Calculated properties

Crystal	Symmetry	Case	Functional	Remark	Cell volume per atom [A^3/atom]	experiment
zinc-blende GaN	F4̄3m, No. 216	-	DFT (LDA)	-	11.1	GaN (P63mc): volume 11.52 Å³/atom (diffraction)
GaInSb₂	R3̄m, No. 166	-	DFT-r2SCAN	-	25.9	-
Cd₄Se₇Zn₃	Imm2, No. 44	-	PET-OMAD-S+D3(BJ) (machine-learned potential)	-	24.7	-
CHf₂N	Cm, No. 8	-	DFT-PBE	-	12.1	-
B2 TiZn	Pm3̄m, No. 221	-	DFT-PBE	-	15.5	-
BrINi	R3m, No. 160	+4.5% biaxial strain in the (0001) plane	rev-vdW-DF2	-	27.0	-
Ga2AlSb3	I-4m2	-	DFT-PBEsol	-	28.8	-
Ruddlesden–Popper Li₂Nb₂O₇Sr	I4/mmm, No. 139	+1% uniaxial strain along [001]	SevenNet-l3i5 (machine-learned potential)	-	12.5	unstrained Li2Nb2O7Sr (I4/mmm): volume 11.76 Å³/atom (diffraction)
Al₇In₂Ni₆	R3, No. 146	-2.4% uniaxial strain along [1-100]	DFT-PBE	-	14.7	-
Al₃Co₂Ni	P3̄m1, No. 164	-	EAM (force field)	-	13.1	-
TaNbN2	Pm	+1% biaxial strain in the (001) plane	PET-OMAD-S (machine-learned potential)	-	10.8	-
La₂LiO₆Ru	P2₁/c, No. 14	-1.5% biaxial strain in the (100) plane	PET-OMat-S (machine-learned potential)	not the ground state	12.4	unstrained La2LiO6Ru (P21/c): volume 12.20 Å³/atom (diffraction)
ilmenite NaO₃Sb	-	+2.4% biaxial strain in the (0001) plane	DFT-PBE	-	14.1	unstrained NaO3Sb (R-3): volume 12.92 Å³/atom (diffraction)
MoO₅W	Amm2, No. 38	-	DFT-PBEsol	-	13.1	-
Cd₆Mg₂S₃Se₅	R3m, No. 160	-	DFT-PBEsol	-	20.8	-
Au₂In₆Sn	P3̄m1, No. 164	P3m1 order with 33% unlike pairs	DFT-r2SCAN	-	25.8	-
MgS₂Sn	P4mm, No. 99	at 1 GPa	DFT (LDA)	-	21.9	-
Cu₇Ni	Cmmm, No. 65	at 8 GPa	EAM (force field)	-	11.1	-
C₄GeSi₆Sn	P1, No. 1	-0.5% biaxial strain in the (001) plane	DFT-PBEsol	doubtful: it relaxed to a cell whose proportions differ from the given one's by over 8%	13.4	-
BaCaO₆Zr₂	Amm2, No. 38	-	DFT-PBEsol	-	14.4	-
As₇In₈P	I4̄2m, No. 121	+0.75% biaxial strain in the (110) plane	DFT-PBEsol	-	28.1	-
BaO₆SrTi₂	Fm3̄m, No. 225	-	DFT-PBE	-	12.7	-
As₂ClP	P3m1, No. 156	-	PBE+D3(BJ)	-	20.4	-
WC-type NTa	-	-	PET-OMAD-S (machine-learned potential)	-	10.6	volume 10.78 Å³/atom (diffraction)
In₂S₃	R3̄c, No. 167	-	DFT-PBEsol	-	21.9	volume 21.83 Å³/atom (diffraction)
GdPt3	Pm-3m	-	DFT-r2SCAN	-	17.5	volume 17.12 Å³/atom (diffraction)
BiRuO3	R3c	-	MACE-MPA-0 (machine-learned potential)	-	12.8	-
Hf₂N₅Ti₃	R3̄m, No. 166	+1% uniaxial strain along [0001]	DFT-PBEsol	-	10.2	-
vacancy-ordered double perovskite Cl₆HfRb₂	-	-	PET-OMat-S+D3(BJ) (machine-learned potential)	-	28.9	-
CaZrC4	P-1	-	DFT-r2SCAN	-	13.1	-
Cd₂HgMg₂Se₅	P3m1, No. 156	-	DFT-PBE	-	28.9	-
HfSi₄W	Cmmm, No. 65	-	MACE-MPA-0 (machine-learned potential)	-	14.5	-